Calculated properties

vdW-DF-C09 gives BaSrZrTiO6 in Pmm2 (-0.75% axial strain in the [001] direction) an atomic volume of 13.3 Å3/atom.
Stillinger-Weber (force field) predicts that zincblende ZnS has an atomic volume of 19.7 Å3/atom. In the lab, it shows a volume of 19.09 Å³/atom (diffraction).